Computed values

PET-OMat-S (machine-learned potential) gives AgAuS [Fddd, orthorhombic] ((001) plane strained biaxially by +2.4%) a strain energy per atom of 1.144 meV atom⁻¹ and a mean in-plane normal stress in the tension-positive convention of 0.448 GPa.
PBE+U predicts that Li2MnVF10 [P-1, triclinic] has a volume per atom of 14.8 Å³/atom.
r2SCAN predicts that Cr3SnO8 [C2/m, monoclinic] (under 9 GPa) has a total magnetic moment per atom of 0.50 μB/atom.
GW (G₀W₀@PBEsol) gives 4H diamond (C) ([0001] axis strained by +1.6%, remaining dimensions unchanged) a calculated E_g (direct) of 6.741 eV. When unstrained C (diamond, Fd-3m) is measured, the smallest direct gap is 7.2 eV (298 K).
PBE gives GePb2 [I-4m2, tetragonal] a heat of formation of 0.27 eV atom⁻¹.
PBEsol gives Cu2NiSn [Pmmn, orthorhombic] ((001) plane strained biaxially by +4.5%) a volume per atom of 13.8 Å³/atom. As measured, unstrained Cu2NiSn (Fm-3m) has a volume of 13.26 Å³/atom (diffraction).
r2SCAN+rVV10 predicts that ordered WGe0.5Si1.5 [Amm2, orthorhombic] (+2% [100] uniaxial strain) (remark: doubtful: the k-mesh, or the interpolation on it, may be too coarse) has a DOS within ~0.2 eV of E_F of 0.091 states/eV per atom.
PBEsol predicts that LaAl2 [Fd-3m] (on the lattice of CaAl2) has an average nearest-neighbor distance of 2.972 Å and an average nearest-neighbor distance at the 16-coordinate La site of 3.332 Å.
r2SCAN gives YBiGaN3 [P3m1, trigonal] an average electron effective mass of 0.18 m0.
LDA predicts that ordered AlSe0.5S0.5 [P-6m2, hexagonal] ((0001) plane strained biaxially by +4.5%) (remark: doubtful) has an average electron effective mass of 0.60 m0.
PBE predicts that AuScGa2 [Fm-3m] (remark: without LO-TO splitting) has a highest-frequency Γ mode without LO–TO splitting of 197 1/cm.
SevenNet-0 (machine-learned potential) predicts that PtS [P42/mmc] (remark: without LO-TO splitting) has a highest-frequency Γ mode without LO–TO splitting of 389 1/cm.
r2SCAN predicts that MgZn [P-6m2] (-0.75% biaxial strain in the (0001) plane) has a calculated energy gap of 0.00 eV. As measured, unstrained MgZn (oP4 (AuCd type), Pmma) has a band gap of 0 eV (a metal, no gap).
PBE0 predicts that ordered Hf0.5Zr0.5O2 [P-42_1m, tetragonal] has a calculated energy gap of 6.11 eV.
PBE gives ordered W0.125Mo0.875 [P2/m, monoclinic] ((100) plane strained biaxially by -0.8%) a DOS within ~0.2 eV of E_F of 0.631 states/eV per atom, a strain energy per atom of 2.645 meV atom⁻¹ and a mean in-plane normal stress in the tension-positive convention of -3.265 GPa.
rigid-ion Morse (force field) predicts that ordered Mg0.5Zn0.5O [R-3m, rhombohedral] (-1% [0001] uniaxial strain) has a strain energy per atom of 0.818 meV atom⁻¹ and a longitudinal stress in uniaxial tension (+) or compression (−) of -2.806 GPa.